First-principles data

Q: What does LAK give for Ta3WN4 in Imm2?
A: The electronic density of states near the Fermi level (within about 0.2 eV) is 0.267 states/eV per atom.

Q: What does PBE give for rock-salt VN?
A: The volume is 8.7 Å³ per atom.
Measurements on it find a volume of 8.79 Å³/atom (diffraction).

Task: estimate the PET-OMat-S (machine-learned potential) result for ordered AlAs0.5Sb0.5 in P3m1, #156 (under biaxial strain of -3% in the (0001) plane, other dimensions fixed).
Answer: lowest Γ-point phonon frequency excluding acoustic modes (imaginary reported as negative) 50.43 cm^-1

Q: What does PBEsol give for α-PbF2 in Pnma (+1% biaxial strain in the (010) plane)?
A: The lowest Γ-point phonon frequency excluding acoustic modes (imaginary reported as negative) is 23.60 cm^-1, the mean electronic dielectric constant ε∞ is 3.670 and the n∞ (orientational average) is 1.916.
Measurements on unstrained PbF2 (Pnma) find a refractive index of 1.847 (at 589 nm, 9-coordinate polymorph). Measurements on unstrained PbF2 (phase not stated) find an electronic permittivity of 3.08.

Task: estimate the LDA result for SnBr4 in P21/c, #14 (+0.75% [010]/[001] shear strain).
Answer: calculated energy gap 2.31 eV

Q: What does optB88-vdW give for ordered Ge0.625Si0.375 in Cm, #8 (+1% biaxial strain parallel to (001))?
A: The volume is 22.9 Å³ per atom.

Q: What does PBE give for fluorite-type NiSi2?
A: The length of lattice vector a is 5.443 angstrom, the density ρ is 4.731 g cm⁻³, the average nearest-neighbour interatomic distance is 2.357 angstrom, the minimum distance from Si to its nearest neighbors is 2.357 angstrom and the maximum first-shell bond length around silicon is 2.357 angstrom.
Measurements on NiSi2 (Fm-3m) find a = 5.395 Å (fluorite) and a density of 4.93 g/cm³.

Q: What does MACE-MPA-0 (machine-learned potential) give for RuCo3NiSi10 in Imm2, #44?
A: The formation energy per atom is -0.43 eV atom⁻¹.

Task: estimate the PBE result for a two-dimensional (2D) nanosheet of GeSe (in-plane εxx = εyy = -1.5%).
Answer: strain energy per atom 3.063 meV/atom and mean in-plane 2D stress (positive = tensile) -0.815 N/m

Task: estimate the r2SCAN result for a sheet of WMoSe4.
Answer: conduction-band effective mass 0.42 m_e

Q: What does PBE give for a two-dimensional (2D) nanosheet of HfVSe2Te2 (remark: doubtful: it includes the strain energy of another functional's geometry)?
A: The formation energy per atom is -0.76 eV atom⁻¹.

Task: estimate the LDA result for Na6CdI8 in Fm-3m (remark: doubtful).
Answer: direction-averaged hole mass mh (harmonic mean) 1.307 m_e

Task: estimate the MACE-MPA-0 (machine-learned potential) result for BeZnSeTe in P3m1 (+1.5% biaxial strain in the (0001) plane).
Answer: strain energy per atom 3.781 meV/atom and ⟨σ∥⟩ (tension positive) 1.710 GPa

Q: What does PBEsol give for a sheet of CdMg3O4?
A: The calculated min. direct gap is 2.519 eV.

Q: What does LDA give for Li2AgSb in Cmcm (remark: without LO-TO splitting)?
A: The highest-frequency Γ mode without LO–TO splitting is 415 cm^-1.

Task: estimate the SevenNet-0 (machine-learned potential) result for SnS in Fm-3m, #225 (in the unit cell of SnSe).
Answer: Voigt–Reuss–Hill shear modulus 18.03 GPa, Young's modulus E in the Hill approximation 45.49 GPa, C11 68.57 GPa, C12 13.40 GPa, C44 13.48 GPa and ν (Hill average) 0.262
Measurements on unstrained SnS (Pnma) find a shear modulus of 14.5 GPa (ultrasonic pulse echo), a Young's modulus of 39.6 GPa (ultrasonic pulse echo) and a Poisson's ratio of 0.251 (polycrystal, 97% dense, ultrasonic longitudinal and transverse speeds).